First-principles data

PET-MAD-S 1.6 (machine-learned potential) gives orthorhombic Ag3Cu3Sn2 (space group Pmm2) a volume of 16.5 Å³ per atom.

DFT (PBEsol) predicts that rhombohedral barium manganate(V) (Ba3Mn2O8) (space group R-3m) (+0.5% [0001] uniaxial strain) has a volume of 15.1 Å³ per atom. In the lab, unstrained Ba3Mn2O8 (R-3m) shows a volume of 15.53 Å³/atom (295 K, diffraction).

DFT (PBE) predicts that orthorhombic TiPdSi (space group F222) has a volume of 15.3 Å³ per atom.

PBE+D3(BJ) gives monoclinic MgZnCl4 (space group P2/m) a volume of 21.6 Å³ per atom.

DFT (PBE) predicts that hexagonal dihafnium sulfide (Hf2S) (space group P6_3/mmc) (ε_biax = +0.75% in the (11-20) plane) has a volume of 19.6 Å³ per atom.

PBE+U predicts that Rb3MnO3 (space group P21/c) has a volume of 21.5 Å³ per atom.

PET-OMat-S (machine-learned potential) predicts that cubic arsenic (As) (space group Pm-3m) has a volume of 20.4 Å³ per atom. In experiments on As (R-3m), the volume is 21.30 Å³/atom (4 K, diffraction).

DFT (r2SCAN) gives monoclinic SnSiO4 (space group Pc) a volume of 17.2 Å³ per atom.